compound & symmetry & system & theory & result & experiment \\
\hline
Rb2CrCl4 & I4/mmm & - & r²SCAN+rVV10 & magnetic moment per atom 0.0 μ_B/atom & - \\
Sc2CrFeSi2 & P21/m & - & r²SCAN & average volume per atom 16 Å³/atom & - \\
Hf2Pd2Tl & P4/mbm & - & r²SCAN & magnetic moment per atom 0.0 μ_B/atom & - \\
TlReO4 & I41/a & - & r²SCAN & E_form -1.7 eV/atom & - \\
Eu2Be3SiP2 & P3m1 & - & r²SCAN & E_form -0.7 eV/atom & - \\
V2WB2P2 & P63/mmc & - & r²SCAN & modulus of rigidity (G) 182.9 GPa; modulus of elasticity 439 GPa & - \\
ordered W0.75Mo0.25Si2 & P4/mmm & - & r²SCAN & mass per unit volume 9.00 g/cm^3; decomposition energy (negative if stable) -1 meV atom⁻¹; E_coh 5.93 eV/atom; N(E_F) 0.06 per eV per atom & - \\
CaLu2O4 & R-3m & - & G0W0@r²SCAN (with r²SCAN's spin-orbit coupling added) & theoretical smallest direct gap from G0W0 with spin-orbit coupling 6.17 eV; theoretical ΔE_g (direct minus fundamental, SOC-corrected G0W0) 0.00 eV & - \\
hexagonal Mg2Ni & P6222 & - & PBE & magnetic moment per atom 0.0 μ_B/atom & - \\
BaSb & C2/m & - & derived from the RPA on formation and cohesion (on PBEsol's orbitals) & energy of formation of the compound per atom of barium at the RPA level -2.21 eV & - \\
ordered Ba0.5Sr0.5ZrO3 & Pmc21 & - & HSE06 & theoretical minimum vertical gap between the valence and conduction bands 5.04 eV & - \\
CaB2O4 & Ama2 & - & PBE & average volume per atom 10 Å³/atom & CaB2O4 (Pccn): volume = 10.35 Å³/atom (diffraction) \\
Bi3SbI4 & Cm & - & r²SCAN+rVV10 & magnetic moment per atom 0.0 μ_B/atom & - \\
Mn2NBr & R-3m & - & r²SCAN & maximum on-site magnetic moment 3.89 Bohr magnetons; saturation magnetization 0.00 T; ferromagnetic stabilization energy relative to the lowest competing magnetic order -390.1 meV per magnetic atom & - \\
Ag6Mg3F10 & Cmmm & - & r²SCAN & mass per unit volume 5.87 g/cm^3; decomposition energy (negative if stable) 83 meV atom⁻¹; E_coh 3.89 eV/atom; N(E_F) 0.06 per eV per atom & - \\
BaMgCl4 & Pnna & - & r²SCAN+rVV10 & magnetic moment per atom 0.0 μ_B/atom & - \\
TlVI3 & P63/mmc & - & r²SCAN+U+rVV10 & maximum on-site magnetic moment 2.64 Bohr magnetons; saturation magnetization 0.00 T; ferromagnetic stabilization energy relative to the lowest competing magnetic order -72 meV per magnetic atom & - \\
AuTaF8 & P-1 & - & r²SCAN+rVV10 & mass per unit volume 6.47 g/cm^3; decomposition energy (negative if stable) 32 meV atom⁻¹; E_coh 4.45 eV/atom & - \\
BiGaO3 & Cm & compare: mixture & LDA & theoretical Kohn–Sham gap in the local-density approximation (LDA) 1.98 eV & - \\
TaS4 & P2/m & - & r²SCAN+rVV10 & magnetic moment per atom 0.0 μ_B/atom & - \\
RbCrCl3 & Pm-3m & - & r²SCAN+U+rVV10 & magnetic moment per atom 0.8 μ_B/atom & - \\
Na4InBr5 & I4/m & - & HSEsol & theoretical minimum vertical gap between the valence and conduction bands 3.12 eV; mass per unit volume 3.59 g/cm^3; decomposition energy (negative if stable) 30 meV atom⁻¹ & - \\
SrZnGe & P63/mmc & - & PBE & mass per unit volume 4.99 g/cm^3; E_coh 2.69 eV/atom; N(E_F) 0.18 per eV per atom & - \\
K2LiBN2 & I4/mmm & - & r²SCAN & E_form -0.6 eV/atom & - \\